Computed values

Q: What does DFT (PBEsol) give for TaNbO5 (P2/m) (-2.25% uniaxial strain along [010])?
A: The cell volume per atom is 16.7 Å^3/atom.

Q: What does HSE06@PBE give for cubic K2PtI6?
A: The calculated band gap is 1.03 eV.
In the lab, K2PtI6 (P4/mnc) shows a band gap of 1.36 eV (powder).